DFT results

formula, symmetry, theory, result, experimental value
rock-salt KBr, Fm-3m, vdW-DF-cx, elastic modulus C33 36.5 GPa; elastic modulus C44 4.7 GPa; elastic modulus C66 4.7 GPa, C44 = 5.05 GPa (adiabatic)
rock-salt TeYb, -, MS2, G (polycrystalline average) 31.4 GPa; polycrystalline Young's modulus E 76.0 GPa; orientation-averaged Poisson's ratio 0.211; elastic modulus C11 123 GPa; elastic modulus C12 4.5 GPa; elastic modulus C13 4.5 GPa, -
rock-salt MnO, No. 225, PBE+U, μ_spin(Mn) 4.27 μB, "ordered moment = 5 μB (for Mn, neutron diffraction)"
wolframite-type O4WZn, -, PBE+D3, calculated energy gap 2.89 eV, -
Mg2Pb, No. 225, r2SCAN-L, mean atomic volume 26.5 Å3/atom, "volume = 26.38 Å³/atom (293 K, diffraction)"
tetragonal ErO4P, -, optB86b-vdW, unit-cell parameter a 6.849 angstrom; c-axis lattice parameter 6.001 angstrom, "a = 6.863, c = 6.007 Å (zircon)"
Ba2SmInSe5, Cmc21, r²SCAN, unit-cell parameter a 4.320 angstrom; unit-cell edge length b 19.126 angstrom; c-axis lattice parameter 13.432 angstrom, "a = 4.287, b = 18.805, c = 13.25 Å (153 K, diffraction, on the paper's own axes)"
Heusler InNi2Ti, -, "PET-OMATPES (a learned potential that was trained on r2SCAN), at its own relaxed structure and not DFT's", ΔHf -0.36 eV/atom, formation enthalpy = -114 kJ/mol (by high-temperature direct reaction calorimetry)
Zn2Mo3O8, P63mc, B3LYP, unit-cell parameter a 5.809 angstrom; c-axis lattice parameter 10.043 angstrom, "a = 5.775, c = 9.915 Å (hexagonal)"
F3In, No. 167, r2SCANh, calculated energy gap 6.22 eV, band gap = 8.2 eV
spinel CdCr2O4, Fd-3m, PBE+D3, ΔHf -1.74 eV/atom, -
FeTe2O5Br, P21/c, GGA-PBE, μ_spin(Fe) 3.64 μB, "ordered moment = 4.02 μB (single crystal, for Fe, amplitude of incommensurate modulated moment, combined 1.8 K and 5 K data, neutron diffraction)"